Computed values

| crystal | symmetry | system | measured | method | remark | result |
|---|---|---|---|---|---|---|
| cubic Cd₆ZrO₈ | Fm3̄m | - | - | vdW-DF2 | - | bulk modulus B_0 98 GPa |
| rhombohedral TiF | R3̄m | at 1.5 GPa | - | rVV10 | - | DOS within ~0.2 eV of E_F 0.358 states/eV per atom; mean carrier speed at the Fermi energy 1.520 10⁵ m/s |
| Cu3BiSe4 | P-43m | - | - | DFT-PBEsol | - | bulk modulus B_0 67 GPa |
| cubic Ba₂RuZnO₆ | Fm3̄m | - | - | DFT-r2SCAN | not the ground state; without LO-TO splitting | ω_max(Γ) 715 cm^-1 |
| monoclinic ordered Ta₀.₅Nb₁.₅PN | Cm | - | - | MS0 | doubtful: it includes the strain energy of another functional's geometry | TaNb₃P₄–TaNb₃N₄ mixing energy (Cm endmembers as reference) 254.9 meV atom⁻¹ |
| CaF2-type NiSi₂ | - | +6.75% shear strain between [110] and [001] | - | DFT-r2SCAN | - | DOS within ~0.2 eV of E_F 0.292 states/eV per atom; mean carrier speed at the Fermi energy 6.197 10⁵ m/s; strain energy per atom 17.79 meV atom⁻¹; stress in shear 5.891 GPa |
| RhCu2Ga | P4/mmm | +2% uniaxial strain along [110] | - | DFT-r2SCAN | - | wavenumber of the lowest-lying optical phonon at the Brillouin zone centre (negative if imaginary) 143.7 cm^-1 |
| orthorhombic MgPtO₃ | Cmcm | - | - | PET-OMAD-S (machine-learned potential) | - | wavenumber of the lowest-lying optical phonon at the Brillouin zone centre (negative if imaginary) 83.86 cm^-1 |
| trigonal Ti₂N | P3̄m1 | - | Ti2N (I41/amd): volume = 12.58 Å³/atom (diffraction) | DFT-PBEsol | - | volume per atom 12.1 Å^3/atom |
| monoclinic InGa₃As₃N | Pm | - | - | DFT-PBEsol | without LO-TO splitting | ω_max(Γ) 554 cm^-1 |
| rhombohedral ScSbO₃ | R3m | - | - | DFT-PBEsol | - | second-order elastic constant C13 44.40 GPa; second-order elastic constant C33 105.2 GPa; second-order elastic constant C44 23.89 GPa; Poisson's ratio from the Hill-averaged bulk and shear moduli 0.325; speed of sound (longitudinal, polycrystalline) 5.194 km/s; isotropic aggregate V_S 2.644 km/s |
| orthorhombic SrZnO₂ | Pnma | at 12 GPa | - | DFT-PBEsol | - | wavenumber of the lowest-lying optical phonon at the Brillouin zone centre (negative if imaginary) 56.48 cm^-1 |
| monoclinic CaCu₂Sn₂ | C2/m | -0.5% uniaxial strain along [001] | - | DFT-PBEsol | without LO-TO splitting | ω_max(Γ) 224 cm^-1 |
| trigonal TaZrS₃Te | P3m1 | on the lattice of TaMoS3Te | - | r2SCAN+D3(BJ) | - | calculated energy gap 0.00 eV |
| orthorhombic Cu₂SiS₃ | Imm2 | -2.25% biaxial strain in the (010) plane | - | DFT-r2SCAN | - | volume per atom 16.9 Å^3/atom |
| monoclinic CsKCd₂OSe₂ | Cm | - | - | DFT-r2SCAN | - | volume per atom 27.9 Å^3/atom |